{"compound": "GaB2N2P", "space_group": "P3m1", "method": "DFT (PBE)", "remark": "doubtful: it includes the strain energy of another functional's geometry", "formation energy [eV atom⁻¹]": -0.28}
{"compound": "Ag2Bi", "space_group": "P6/mmm", "method": "DFT (PBE)", "average Fermi velocity [10⁵ m/s]": 8.493}
{"compound": "TaVO5", "space_group": "Cmmm", "lab value": "TaVO5 (Pnma): volume 16.19 Å³/atom (diffraction)", "method": "DFT (PBE)", "volume per atom [Å³ per atom]": 17.5}
{"compound": "wurtzite zinc selenide", "system": "-0.8% [0001] uniaxial strain", "lab value": "unstrained ZnSe (wurtzite, P63mc): band gap 2.8 eV (0 K, direct)", "method": "HSE06@PBE", "calculated band gap E_g [eV]": 2.20}
{"compound": "ordered PdSe0.75S1.25", "space_group": "R3", "system": "under biaxial strain of +1% in the (10-10) plane", "method": "r2SCAN meta-GGA", "remark": "doubtful: the average over energy may be far from the value at the Fermi level itself, and can even change the other way", "density of states within about 0.4 eV of the Fermi energy [states/eV per atom]": 0.556}
{"compound": "N2TiVW2", "space_group": "C222_1", "system": "under biaxial strain of -3% in the (001) plane", "method": "DFT (PBE)", "density of states within about 0.4 eV of the Fermi energy [states/eV per atom]": 0.436, "total energy per atom referenced to zero strain [meV atom⁻¹]": 37.09, "mean in-plane stress (negative in compression) [GPa]": -17.59}
{"compound": "GeO8SiSn2", "space_group": "Imm2", "system": "under biaxial strain of -3.6% in the (001) plane", "method": "DFT (PBE)", "reciprocal of the direction-averaged inverse hole effective mass [mₑ]": 1.332, "total energy per atom referenced to zero strain [meV atom⁻¹]": 28.57, "mean in-plane stress (negative in compression) [GPa]": -12.29}
{"compound": "ordered PbSe0.5Te0.5", "space_group": "C2/m", "system": "R-3m ordering", "method": "DFT (PBEsol)", "cell parameter a [Å]": 23.04, "lattice parameter b [Å]": 4.435, "c-axis length [Å]": 7.678, "mass density [g/cm3]": 8.363, "average nearest-neighbor distance [Å]": 3.102}
{"compound": "L10 PdZn", "space_group": "P4/mmm", "system": "-1% [100] uniaxial strain", "method": "MACE-MPA-0 (machine-learned potential)", "lowest Γ-point phonon frequency excluding acoustic modes (imaginary reported as negative) [cm⁻¹]": 145.9}
{"compound": "ordered Cd0.25Zn0.75O", "space_group": "Cm", "method": "r2SCAN meta-GGA", "electron effective mass [mₑ]": 0.14}
{"compound": "Al5C6Zr", "space_group": "C2/m", "method": "DFT (PBE)", "formation energy [eV atom⁻¹]": 0.30}
{"compound": "RbLiClBr", "space_group": "R3m", "method": "RPBE", "formation energy [eV atom⁻¹]": -1.66}
{"compound": "BaHfO6SnSr", "space_group": "P4/nmm", "method": "MACE-MPA-0 (machine-learned potential)", "formation energy [eV atom⁻¹]": -2.93}
{"compound": "B2 AlRh", "space_group": "Pm-3m", "system": "in the unit cell of FeRh", "method": "DFT (PBE)", "compression modulus [GPa]": 190}
{"compound": "ordered CaBr1.5Cl0.5", "space_group": "Pm", "system": "-1.2% [001] uniaxial strain", "method": "MACE-MPA-0 (machine-learned potential)", "total energy per atom referenced to zero strain [meV atom⁻¹]": -0.086, "uniaxial tensile stress (negative in compression) [GPa]": -0.016}
{"compound": "BaO6Pb2Sr", "space_group": "Imm2", "system": "[100]–[010] shear strain: +4.5%", "method": "WC", "electron effective mass [mₑ]": 0.46}
{"compound": "titanium orthosilicate", "space_group": "P2", "system": "-1.6% [010] uniaxial strain", "method": "rigid-ion Morse (force field)", "volume per atom [Å³ per atom]": 15.3}
{"compound": "fluorite-type cobalt disilicide", "space_group": "Fm-3m", "lab value": "CoSi2 (Fm-3m): bulk modulus 158 GPa (298 K, 660 A film on Si(100), from fitted C11 and C12, Brillouin scattering)", "method": "optB88-vdW", "compression modulus [GPa]": 170}
{"compound": "SnGe3Se4", "space_group": "Pm", "method": "rev-vdW-DF2", "cell parameter a [Å]": 4.422, "lattice parameter b [Å]": 3.959, "c-axis length [Å]": 11.16, "mass density [g/cm3]": 5.547, "average nearest-neighbor distance [Å]": 2.617, "conventional unit-cell parameter β [°]": 90.39}
{"compound": "AlMnPt2", "space_group": "Fm-3m", "method": "DFT (PBE)", "density of states within about 0.2 eV of the Fermi energy [states/eV per atom]": 0.498, "average Fermi velocity [10⁵ m/s]": 6.486, "spin polarization near the Fermi level [%]": -17.76, "maximum local spin moment [μB]": 3.764}
{"compound": "alpha-yttrium", "system": "under an applied pressure of 2 GPa", "lab value": "Y (hcp, P63/mmc) at ambient pressure: a = 3.66 Å (298 K), density 4.47 g/cm³ (298 K)", "method": "DFT (PBE)", "cell parameter a [Å]": 3.597, "c-axis length [Å]": 5.601, "mass density [g/cm3]": 4.705, "average nearest-neighbor distance [Å]": 3.487, "shortest Y nearest-neighbour distance [Å]": 3.487, "maximum first-shell bond length around yttrium [Å]": 3.597}
{"compound": "CdHgSSe", "space_group": "Pmm2", "system": "in the unit cell of HgZnSSe", "method": "DFT (PBEsol)", "remark": "doubtful: the gap is so narrow that the bands may be crossed or inverted", "calculated minimum direct band gap [eV]": 0.024}
{"compound": "CuRh2Se4", "space_group": "Fd-3m", "system": "under biaxial strain of +0.5% in the (110) plane", "method": "CHGNet 0.3.0 (machine-learned potential)", "total energy per atom referenced to zero strain [meV atom⁻¹]": 0.131, "mean in-plane stress (negative in compression) [GPa]": 0.204}
{"compound": "cubic diamond (carbon)", "system": "under biaxial strain of -2% in the (001) plane", "lab value": "unstrained C (Fd-3m): volume 5.67 Å³/atom (283 K, diffraction)", "method": "MEAM (force field)", "volume per atom [Å³ per atom]": 5.5}